Crystal; Symmetry; System; Theory; Result; measured
HfSeTe; P3m1; -; PBE+D3(BJ); density of states N(E) averaged over approximately E_F ± 0.4 eV 0.223 states/eV per atom; -
(100)-oriented LuNaSSe surface; I41md; 11.2 Å slab; r²SCAN; "average distance from each atom to its closest neighbor 2.693 Å; distance between the top and bottom atomic planes of the slab 8.866 Å; minimum nearest-neighbour distance 2.575 Å"; -
YRh2Ge2; I4/mmm; -; r²SCAN; "unit-cell parameter a 4.109 Å; unit-cell edge length c 10.30 Å; mass density 8.400 g/cm^3; average distance from each atom to its closest neighbor 2.586 Å; minimum nearest-neighbour distance 2.441 Å"; a = 4.103, c = 10.207 Å (diffraction)
Ag2AlInTe4; C2; -; HSE06@PBE; calculated bandgap energy 1.40 eV; -
1T-hafnium(IV) sulfide; -; atomically thin sheet, 3 layers thick; PBEsol; calculated minimum direct band gap 1.824 eV; -
Ca3Zn3B2N6; I4mm; -; PBEsol; density of states N(E) averaged over approximately E_F ± 0.4 eV 0.092 states/eV per atom; -
Zn6STe5; P1; -; MACE-MPA-0 (machine-learned potential); atomic volume 28.1 Å³/atom; -
wolframite InTaO4; P2/c; (001) surface, 10.3 Å film; HSE06@PBE; valence band maximum below the vacuum level 7.99 eV; -